As measured, C11H8N2 (Fdd2) has a volume of 10.32 Å³/atom (153 K, diffraction). We ran r2SCAN+rVV10 on C₁₁H₈N₂ [#43] and found that its volume is 10 Å³/atom.
When CaLa₂SnN [#123] is calculated with r2SCAN+rVV10, the volume is 25 Å³/atom.
Experiment gives MnSe (P63mc) a volume of 24.70 Å³/atom (diffraction). When manganese monoselenide (MnSe) [#186] is calculated with DFT (r2SCAN), the volume is 25 Å³/atom.
When HgPd3O6 [Cmmm] is calculated with DFT (r2SCAN), the volume is 12 Å³/atom.
When Gd3Ag2Al7 (R-3m) is measured, the volume is 19.67 Å³/atom (diffraction). We ran DFT (r2SCAN) on Gd3Ag2Al7 [R-3m] and found that its volume is 20 Å³/atom.
When Cs₃Sr₂Br₄Cl₃ [#44] is calculated with r2SCAN+rVV10, the volume is 40 Å³/atom.
We ran r2SCAN+rVV10 on CsRbAgP [P21/m] and found that its volume is 32 Å³/atom.
When WMnNi2 [I4/mmm] is calculated with DFT (r2SCAN), the volume is 12 Å³/atom.
We ran DFT (r2SCAN) on Gd₄Cu₂O [#139] and found that its volume is 22 Å³/atom.
We ran r2SCAN+U+rVV10 on V₃OF₁₁ [#1] and found that its volume is 12 Å³/atom.
When La₂InGe₂ [#55] is calculated with DFT (r2SCAN), the volume is 27 Å³/atom.
When CaYMg2 [P4/mmm] is calculated with DFT (r2SCAN), the volume is 29 Å³/atom.
We ran DFT (r2SCAN) on MoNi₂Pt₂ [#12] and found that its volume is 13 Å³/atom.
When TlCuTc₂O₈ [#12] is calculated with DFT (r2SCAN), the volume is 16 Å³/atom.
When TiCoGa [P-62m] is calculated with DFT (r2SCAN), the volume is 13 Å³/atom.
We ran DFT (r2SCAN) on CaNbO₃ [#74] and found that its volume is 12 Å³/atom.
When NdBi₃O₄Br₄ [#38] is calculated with r2SCAN+rVV10, the volume is 21 Å³/atom.
We ran DFT (r2SCAN) on Mg₈Cu [#139] and found that its volume is 21 Å³/atom.
We ran r2SCAN+rVV10 on Cs₂TlLaBr₆ [#14] and found that its volume is 41 Å³/atom.
In the lab, Sn2OF2 (C2/m) shows a volume of 18.87 Å³/atom (diffraction). When Sn₂OF₂ [#11] is calculated with r2SCAN+rVV10, the volume is 17 Å³/atom.
When AgCu₂O₄ [#88] is calculated with DFT (r2SCAN), the volume is 11 Å³/atom.
When Pd5CuSb [P4/mmm] is calculated with DFT (r2SCAN), the volume is 16 Å³/atom.
As measured, C14H8N2 (C2/c) has a volume of 10.88 Å³/atom (223 K, diffraction). When C₁₄H₈N₂ [#15] is calculated with r2SCAN+rVV10, the volume is 10 Å³/atom.
We ran DFT (r2SCAN) on Mg₅PdPt₆ [#71] and found that its volume is 15 Å³/atom.
When BaMg(CO3)2 (R32) is measured, the volume is 12.21 Å³/atom (diffraction). We ran DFT (r2SCAN) on norsethite barium magnesium carbonate [#167] and found that its volume is 12 Å³/atom.
We ran DFT (r2SCAN) on Zr6ZnBi [Pm-3] and found that its volume is 22 Å³/atom.
When Ti6RhAl2 [P-62m] is calculated with DFT (r2SCAN), the volume is 17 Å³/atom.
As measured, PdSb2 (Pa-3) has a volume of 22.45 Å³/atom (diffraction). We ran DFT (r2SCAN) on palladium diantimonide (PdSb₂) [#205] and found that its volume is 23 Å³/atom.
We ran DFT (r2SCAN) on Pt₅Cu₂Al [#55] and found that its volume is 14 Å³/atom.
Experiment gives PbMoO3(SeO3) (P-1) a volume of 14.53 Å³/atom (200 K, diffraction). When PbMoO₃(SeO₃) [#2] is calculated with DFT (r2SCAN), the volume is 15 Å³/atom.
We ran DFT (r2SCAN) on La₂RhPtZn₄ [#38] and found that its volume is 20 Å³/atom.
We ran DFT (r2SCAN) on Pd₃CuGe₂ [#72] and found that its volume is 15 Å³/atom.